First-principles data

r²SCAN run on Sr₂ZrTiN₄ (P4mm) finished: volume = 16 Å³ per atom
BEEF-vdW run on ZnAlAsSe (R3m), -1.5% biaxial (0001) strain at constant perpendicular cell length finished: calculated smallest direct gap = 1.413 eV
SevenNet-l3i5 (machine-learned potential) run on CaSr₃S₄ (P4/mmm) finished: bulk modulus = 50 GPa
PBEsol run on HfNb₂N (P4/nmm) finished: formation energy = -0.9 eV per atom
HSE06 run on B-type scandium oxide finished: calculated smallest direct gap = 5.539 eV [experiment: Sc2O3 (cubic, Ia-3): band gap = 6.0 eV]
r²SCAN run on TaNb₂N (Cmmm) finished: lowest optical phonon at the zone centre (negative if imaginary) = 104.5 cm⁻¹
PBEsol run on cubic TiS2 (Fd-3m) finished: shear modulus (Hill average) = 31.50 GPa, Young's modulus (Hill average) = 78.79 GPa, elastic constant C11 = 82.74 GPa, elastic constant C12 = 37.56 GPa, elastic constant C44 = 39.36 GPa, Poisson's ratio (Hill average) = 0.251
rev-vdW-DF2 run on r-boron nitride (R3m) finished: calculated band gap = 4.1 eV [experiment: optical gap = 5.95 eV (3-layer polytype, 8 K, micro-photoluminescence)]
HSE06 run on GaN (R3m), at 2.5 GPa finished: calculated smallest direct gap = 3.175 eV [experiment: GaN (P63mc) at ambient pressure: band gap = 3.44 eV (direct)]
HSE06 run on Au₂ZnSiTe₄ (I4̄) (remark: without LO-TO splitting) finished: highest zone-center phonon frequency = 341 cm⁻¹
AM05 run on NaAlSi (P6̄m2) finished: density of states within about 0.2 eV of the Fermi level = 0.247 states/eV per atom, mean Fermi velocity = 5.333 10⁵ m/s
SevenNet-l3i5 (machine-learned potential) run on KRb₃Br₄F₄ (Amm2) finished: bulk modulus = 18 GPa
PBEsol run on WO2 (Fm-3m) finished: volume = 10 Å³ per atom [experiment: WO2 (P21/c): volume = 11.09 Å³/atom (diffraction)]
SevenNet-0 (machine-learned potential) run on CoNiW₂P₄ (P3̄m1) (remark: without LO-TO splitting) finished: highest zone-center phonon frequency = 338 cm⁻¹
HSE06 run on Ca₂CuAuZn₄Sn₂ (Amm2) finished: density of states within about 0.4 eV of the Fermi level = 0.349 states/eV per atom, highest zone-centre vibration of the computed cell = 215.5 cm⁻¹, energy of mixing from CaAuZn2Sn and CaCuZn2Sn in the I4mm structure = -3.380 meV/atom
HSE06 run on Mg₂LaHgP₃ (P6₃/mmc) (remark: doubtful) finished: mean electron effective mass = 0.54 electron masses